Ge1 S1 Sc1 in P4/nmm, #129 (on the lattice of YGeS) was studied in HSE06, where its calculated band gap equals 0.00 eV.
Within MACE-MPA-0 (machine-learned potential), As2 Ga5 Sb3 in R-3m, #166 (on the lattice of In5As2Sb3) is found to have a lowest optical phonon at the zone centre (negative if imaginary) of -51.80 cm⁻¹.
Within r2SCAN, Al3 As2 P1 in P3m1, #156 (+2.4% biaxial strain in the (0001) plane) is found to have an energy relative to the unstrained cell of 13.87 meV/atom and a mean in-plane stress, positive in tension of 4.058 GPa.
CdHgSTe in Cm was studied in PET-OMAD-S (machine-learned potential), where its volume equals 29.4 Å³ per atom.
Within optB88-vdW, As4 Ga2 Si1 Zn1 in I-42m, #121 (-2% biaxial strain in the (100) plane) is found to have a calculated smallest direct gap of 0.727 eV.
Ag5 Ca1 in P6/mmm, #191 was studied in r2SCAN, where its density equals 7.724 g/cm³, its mean distance to the nearest neighbour equals 2.867 Å, its lattice constant a equals 5.560 Å, its lattice constant c equals 4.653 Å and its mean distance from the Ag site to its first shell of neighbours equals 2.811 Å.
Au3 P1 S4 in I-42m, #121 was studied in LDA, where its density of states within about 0.2 eV of the Fermi level equals 0.080 states/eV per atom.
Within MEAM (force field), Al1 N1 in P4_2/mnm, #136 (+2% biaxial strain in the (110) plane, other dimensions held) (remark: doubtful: it relaxed to a cell whose proportions differ from the given one's by over 8%) is found to have an energy relative to the unstrained cell of 13.74 meV/atom and a mean in-plane stress, positive in tension of 9.650 GPa.
β-V2O5 in P2_1/m, #11 (-2.4% biaxial strain in the (001) plane) was studied in LDA, where its energy relative to the unstrained cell equals 12.23 meV/atom and its mean in-plane stress, positive in tension equals -7.521 GPa.
Rb2 Sn1 Sr1 Te4 in I-42m, #121 was studied in MS1, where its volume equals 41.4 Å³ per atom.
Measurements on LiPtAl2 (Fm-3m) find a volume of 13.44 Å³/atom (diffraction). Within HISS, LiPtAl2 in Fm-3m is found to have a volume of 13.7 Å³ per atom.
Within PBEsol, Al3 Pd2 Ru1 Zr3 in P-62m, #189 (remark: without LO-TO splitting) is found to have a top optical phonon of 378 cm⁻¹.
Within PBEsol+D3(BJ), As1 Au2 Cs4 Sb1 in Amm2, #38 is found to have a calculated band gap of 0.72 eV.
Within G0W0+BSE, Ge1 O4 Ti1 in Cc, #9 is found to have a binding energy of the lowest direct exciton of 2.088 eV and a refractive index at 589 nm with excitons of 1.713.
Pd5 Zn1 in C2/m, #12 was studied in PBEsol, where its density of states within about 0.4 eV of the Fermi level equals 1.118 states/eV per atom.
Within PBEsol, Al4N3P in P3m1 (at 6 GPa) (remark: without LO-TO splitting) is found to have a top optical phonon of 772 cm⁻¹.
As measured, In1 Li1 S2 (orthorhombic, Pna21) has a band gap of 3.57 eV. Within HSE06, In1 Li1 S2 in P-4m2, #115 is found to have a calculated band gap of 2.99 eV.
NbPtSi2 in P4/nmm was studied in optB86b-vdW, where its density of states within about 0.2 eV of the Fermi level equals 0.511 states/eV per atom.
O1 Sb2 Sr4 in I4mm, #107 was studied in r2SCAN, where its bulk modulus equals 42 GPa.
Within r2SCAN+rVV10, SnGe3O4 in Pm is found to have a volume of 16.1 Å³ per atom.
Ti4InC2P in P-6m2 was studied in PBEsol, where its bulk modulus equals 159 GPa.
Experiment gives unstrained PtMn (P4/mmm) a volume of 14.66 Å³/atom (diffraction). Within r2SCAN+rVV10, PtMn in P4/mmm (+1.6% uniaxial strain along [001]) is found to have a volume of 14.7 Å³ per atom.
F6 Sn1 Zn1 in R-3, #148 was studied in LDA, where its energy of formation equals -2.64 eV per atom.
Within BLYP, O3 S1 Si2 in C2, #5 (remark: doubtful: it includes the strain energy of another functional's geometry) is found to have an energy of mixing from SiS2 and SiO2 in the I-42d structure of 60.44 meV/atom.
Experimentally, Al0.5In0.5P (alloy, F-43m) has a smallest direct gap of 2.69 eV (film, 5 K). CuPt-ordered InAlP2 in R3m (at 6 GPa) was studied in evGW0@r2SCAN, where its calculated smallest direct gap equals 3.033 eV.
HgSiTe in Pmn21 was studied in LDA, where its energy of formation equals 0.15 eV per atom.
Ir2In2Al in C2/m was studied in r2SCAN, where its volume equals 17.8 Å³ per atom.
As2 Cu1 Ni1 Sr2 in P-6m2, #187 was studied in r2SCAN, where its resistivity from phonons at 300 K (in the basal plane) equals 16.72 μΩ cm, its electron-phonon coupling constant λ equals 0.222 and its electrons' mean free path at 300 K equals 9.851 nm.
La2Co2O3S2 in I4/mmm was studied in PBEsol (remark: not the ground state), where its transverse speed of sound in a polycrystal equals 2.542 km/s and its elastic Debye temperature equals 343.3 K.
Ga5AlP5As in P3m1 was studied in r2SCAN+rVV10, where its energy of formation equals -0.51 eV per atom.
Within HSE06, Al3 B1 P3 Sb1 in P3m1, #156 is found to have a bulk modulus of 83 GPa.
Within WC, Hg1 Ni1 in Pm-3m, #221 (on the lattice of AuNi) is found to have a net moment of 0.00 μB per atom.